copper aluminum sulfide (space group P4̄m2), at 6 GPa / MS-B86bl / mean atomic volume: 17.5 Å³/atom; vs experiment: CuAlS2 (I-42d) at ambient pressure: volume 18.38 Å³/atom (diffraction)
Ti2AgZnGa2 (space group P-6m2), at 12 GPa / GGA-PBEsol / mean atomic volume: 14.2 Å³/atom
PtCaGe (space group Imm2), at 4.5 GPa / HSE / mean atomic volume: 19.0 Å³/atom; vs experiment: PtCaGe (Pnma) at ambient pressure: volume 19.59 Å³/atom (diffraction)
ZnGaScO₄ (space group R3m), +0.75% biaxial strain parallel to (0001) / SevenNet-0+D3(BJ) (machine-learned potential) / mean atomic volume: 11.5 Å³/atom
AuInSb₂ (space group P3m1) / PET-OMAD-S (machine-learned potential) / mean atomic volume: 31.1 Å³/atom
Ru₃As₇P₅ (space group P1), +3% [010] uniaxial strain / GGA-PBEsol / mean atomic volume: 17.5 Å³/atom
lithia (space group Fm3̄m), +1.6% [110] uniaxial strain / rigid-ion Morse (force field) / mean atomic volume: 8.3 Å³/atom; vs experiment: unstrained Li2O (Fm-3m): volume 8.18 Å³/atom (diffraction)
WC-type MoN (space group P-6m2) / r²SCAN / mean atomic volume: 10.1 Å³/atom; vs experiment: MoN (P63mc): volume 10.01 Å³/atom (diffraction)
NbMoCN (space group P2₁/m) / HISS / mean atomic volume: 10.5 Å³/atom
scheelite zirconium germanate / DFT-LDA / mean atomic volume: 10.1 Å³/atom; vs experiment: volume 10.41 Å³/atom (diffraction)
scandium aluminate (space group R3̄) / GGA-PBEsol / mean atomic volume: 10.0 Å³/atom; vs experiment: ScAlO3 (Pnma): volume 9.30 Å³/atom (283 K, diffraction)
Sr₂BN₂Br (space group R3̄m) / r²SCAN / mean atomic volume: 21.8 Å³/atom
RbCsHOCl (space group P1), -0.75% biaxial strain parallel to (001) / r²SCAN / mean atomic volume: 27.1 Å³/atom
K2Na2SSe (space group P4mm) / r²SCAN / mean atomic volume: 27.3 Å³/atom
AlLi₂Ca₃ (space group P4/mmm) / GGA-PBEsol / mean atomic volume: 28.3 Å³/atom
SnTa (space group P6/mmm) / TPSS / mean atomic volume: 23.0 Å³/atom
t-selenium, +2% [0001] uniaxial strain / rev-vdW-DF2 / mean atomic volume: 25.6 Å³/atom; vs experiment: unstrained Se (P3121): volume 27.26 Å³/atom (diffraction)
MgSiS3 (space group R-3) / r²SCAN / mean atomic volume: 17.8 Å³/atom
Zn₃Au₂Sr₂Si₃ (space group C2) / PET-OMat-S (machine-learned potential) / mean atomic volume: 20.5 Å³/atom
ZnCd₂SSe₂ (space group Imm2) / GGA-PBEsol / mean atomic volume: 24.8 Å³/atom
ZrTi2Pt3Si3 (space group P3m1), +2% biaxial strain in the (0001) plane / SCAN+rVV10 / mean atomic volume: 17.6 Å³/atom
YRb₂SbTe₄ (space group P2/m) / PET-OMat-S (machine-learned potential) / mean atomic volume: 38.3 Å³/atom
TlNaSSe (space group I2₁2₁2₁) / PET-OMAD-S (machine-learned potential) / mean atomic volume: 29.5 Å³/atom
cubic Laves phase Cr₂Ta / BEEF-vdW / mean atomic volume: 13.9 Å³/atom; vs experiment: Cr2Ta (P63/mmc): volume 14.11 Å³/atom (diffraction)